r²SCAN predicts that CaPdF6 (Fm-3m) has a total magnetic moment per atom of 0.00 μB/atom. r2SCAN+U predicts that CoF2 (#162) has a cell volume per atom of 11.4 Å³/atom. In the lab, CoF2 (P42/mnm) shows a volume of 11.68 Å³/atom (diffraction). r2SCAN+U+rVV10 predicts that MnCsCl3 (#166) has a calculated E_g (direct) of 4.50 eV. r²SCAN predicts that OsScSr2O6 (#11) has a maximum local moment m_max of 1.24 μ_B, a saturation magnetisation μ_0M_s of 0.00 T and a magnetic energy difference ΔE = E_other − E_FM (lowest-energy other order) of -121.8 meV per magnetic atom. In experiments on OsScSr2O6 (P21/c), the ordered moment is 1.6 μB (powder, for Os, neutron diffraction). r2SCAN+U gives Mo2MgO4 (#227) a maximum local moment m_max of 1.75 μ_B and a saturation magnetisation μ_0M_s of 0.00 T. r²SCAN gives FeAlO5P (#12) a K_0 of 90 GPa. r²SCAN predicts that AlB2-type NbB2 has a modulus of elasticity in shear of 209.9 GPa and an elastic modulus of 510 GPa. In experiments on it, the Young's modulus is 630 GPa. DD-r2SCANH with spin-orbit coupling gives Li2AuF5 (P21/c) a difference between the lowest direct and fundamental band gaps (E_dir − E_g) in DD-r2SCANH of 0.19 eV. DD-RSH-CAM with spin-orbit coupling predicts that AlLuO3 (#62) has a calculated excess of the smallest direct bandgap over the fundamental bandgap at the DD-RSH-CAM level of 0.00 eV. r2SCAN+U gives Ni3CuO4 (#12) a theoretical density of 6.80 g cm⁻³ and an E_hull (compound itself excluded from the hull) of 53 meV atom⁻¹. r²SCAN gives In3Rh4Dy (#139) a formation energy per atom of -0.69 eV per atom. GGA-PBEsol gives AlMn2CrB4 (#47) a formation energy per atom of -0.47 eV per atom. an optimally tuned hybrid gives ScBe2F7 (#205) a calculated bandgap energy of 14.01 eV. r²SCAN gives MgCd2Bi2 (P-3m1) a calculated bandgap energy of 0.00 eV. r2SCAN+rVV10 predicts that SbTeI (#12) has a theoretical density of 5.83 g cm⁻³, an E_hull (compound itself excluded from the hull) of -27 meV atom⁻¹ and an E_coh of 2.51 eV per atom. Experiment gives SbTeI (orthorhombic) a density of 5.96 g/cm³ (X-ray density). r²SCAN gives ZnB2O4 (#14) a formation energy per atom of -2.31 eV per atom. GGA-PBE gives Sn3Pt2IrHf3 (#119) a total magnetic moment per atom of 0.00 μB/atom. r²SCAN gives Zn3PtPdNa (#191) a total magnetic moment per atom of 0.00 μB/atom. GGA-PBE predicts that Ca2B6O11 (C2) has a theoretical density of 2.67 g cm⁻³, an E_hull (compound itself excluded from the hull) of 98 meV atom⁻¹ and an E_coh of 6.54 eV per atom. r2SCAN+U predicts that FeLi2O4 (#70) has a total magnetic moment per atom of 0.00 μB/atom. r²SCAN predicts that AlIr2Lu6 (#71) has a formation energy per atom of -0.66 eV per atom. r²SCAN predicts that PdLi5Sb2 (#224) has a theoretical density of 4.79 g cm⁻³, an E_hull (compound itself excluded from the hull) of 50 meV atom⁻¹, an E_coh of 2.80 eV per atom and an electronic density of states at the Fermi level N(E_F) of 0.29 per eV per atom. r2SCANh predicts that Zn2Si2AsP3 (#5) has a calculated bandgap energy of 1.96 eV. r2SCAN+rVV10 gives rock-salt SnTe (Fm-3m) a modulus of elasticity in shear of 32 GPa and an elastic modulus of 78 GPa. In experiments on it, the shear modulus is 19.7 GPa (ultrasonic pulse echo) and the Young's modulus is 51.2 GPa (ultrasonic pulse echo).